{"compound": "TlBiS2", "space_group": "P63/mmc", "method": "r²SCAN", "shear modulus [GPa]": 21, "Young's modulus [GPa]": 55}
{"compound": "α-MoNa2O4", "method": "r2SCANh", "magnetic moment [μB per atom]": 0.0}
{"compound": "IrLa2", "space_group": "R-3m", "method": "r²SCAN", "volume [Å³ per atom]": 33}
{"compound": "AlCrS4Zn", "space_group": "P4122", "method": "r²SCAN", "volume [Å³ per atom]": 18}
{"compound": "AsGeSe(001) surface", "space_group": "Pnna", "method": "r2SCAN+rVV10", "semilocal electron affinity [eV]": 4.12, "semilocal ionisation energy [eV]": 5.67}
{"compound": "Al3O6Ru(10-17) surface", "space_group": "R3", "method": "r²SCAN", "remark": "may be polar", "surface energy [J/m²]": 1.8}
{"compound": "Mg5Zn3O8", "space_group": "I4/mmm", "method": "HSE", "computed band gap [eV]": 3.9}
{"compound": "KSr2ThRhZn3", "space_group": "P3m1", "method": "r²SCAN", "shear modulus [GPa]": 6, "Young's modulus [GPa]": 15}
{"compound": "FHfN", "space_group": "P21/m", "method": "r2SCAN+rVV10", "formation energy [eV per atom]": -2.9}
{"compound": "Pt5Ge2", "space_group": "C2/c", "method": "r²SCAN", "volume [Å³ per atom]": 16}
{"compound": "Au2In7NaRh2(111) surface", "space_group": "Cmm2", "method": "r²SCAN", "remark": "on the RhAuIn4 side of (111), C next to Rh, O to In", "barrier to splitting gaseous CO2 in r2SCAN [eV]": 0.55, "barrier to splitting adsorbed CO2 in r2SCAN [eV]": 0.87, "transition-state energy for splitting CO2 in r2SCAN [eV]": 0.55, "energy of CO2's fragments side by side in r2SCAN [eV]": -0.40}
{"compound": "Mg12Ni23O36V", "space_group": "Amm2", "method": "r2SCAN+U", "bulk modulus [GPa]": 196}
{"compound": "GeS4SeZr2", "space_group": "R3m", "method": "HSE", "computed band gap [eV]": 0.7}
{"compound": "AsMo8Si15", "space_group": "P4mm", "method": "r²SCAN", "volume [Å³ per atom]": 13}
{"compound": "O25P6Si2Sn3(0001) surface", "space_group": "R-3", "method": "r²SCAN", "surface energy [J/m²]": 1.0}
{"compound": "O4Tl3V", "space_group": "Imm2", "method": "HSE", "computed band gap [eV]": 3.4}
{"compound": "LiSbO3", "space_group": "R3c", "method": "r²SCAN", "density [g/cm³]": 5.74, "energy above competing phases [meV/atom]": 20, "cohesive energy [eV/atom]": 4.36}
{"compound": "CoIr3Tc6", "space_group": "P21/m", "method": "r²SCAN", "density [g/cm³]": 14.71, "states at Fermi level [per eV per atom]": 0.57}
{"compound": "Ga2Ge3La10Mg5O29", "space_group": "P1", "method": "r2SCAN+U", "formation energy [eV per atom]": -3.2}
{"compound": "Ca3O6W", "space_group": "R-3", "method": "r²SCAN", "volume [Å³ per atom]": 14, "lab value": "Ca3O6W (P21/c): volume = 12.91 Å³/atom (diffraction)"}
{"compound": "AsCoO4", "space_group": "I41md", "method": "r2SCAN+U", "volume [Å³ per atom]": 9}
{"compound": "AlO14P4V", "space_group": "P-1", "method": "HSE", "computed band gap [eV]": 2.7}
{"compound": "CaLa2O6Sn", "space_group": "P21/c", "method": "r2SCAN+rVV10", "volume [Å³ per atom]": 14}
{"compound": "Cs2Pt2In", "space_group": "P-3m1", "system": "(0001) surface", "method": "r2SCAN+rVV10", "work function [eV]": 2.0}
{"compound": "CaCl4Cs2(001) surface", "space_group": "I4/mmm", "method": "r²SCAN", "ionization energy [eV]": 6.5}
{"compound": "MnFe3Pd4", "space_group": "P4mm", "method": "r²SCAN", "volume [Å³ per atom]": 14}
{"compound": "Co3Ni3Pt8", "space_group": "C2/m", "method": "r²SCAN", "remark": "the magnetic order is undecided", "largest atomic moment [μB]": 2.20, "magnetisation [T]": 0.70, "size of the spin polarisation at Fermi level [%]": 51, "lead of parallel spins over the best other order [meV per magnetic atom]": 1}
{"compound": "B12FHfN2Sc8", "space_group": "P-3m1", "method": "GGA-PBEsol", "density [g/cm³]": 4.82, "energy above competing phases [meV/atom]": 25, "states at Fermi level [per eV per atom]": 0.29}
{"compound": "CdCsS2ScSe", "space_group": "Cmc21", "method": "HSE", "formation energy [eV per atom]": -1.5}
{"compound": "double perovskite IrLa2MgO6(111) surface", "method": "band alignment (HSE06, as a correction to r2SCAN)", "remark": "about 1.7 eV more on a face of like energy", "barrier for electrons from GaAs by HSE06 [eV]": -0.07}
{"compound": "CuGeNa7O48Pr16Ru7", "space_group": "P-1", "method": "HSE", "density [g/cm³]": 6.48, "energy above competing phases [meV/atom]": 28}
{"compound": "AlC3Zr4(10-11) surface", "space_group": "P63/mmc", "method": "r²SCAN", "surface energy [J/m²]": 2.1}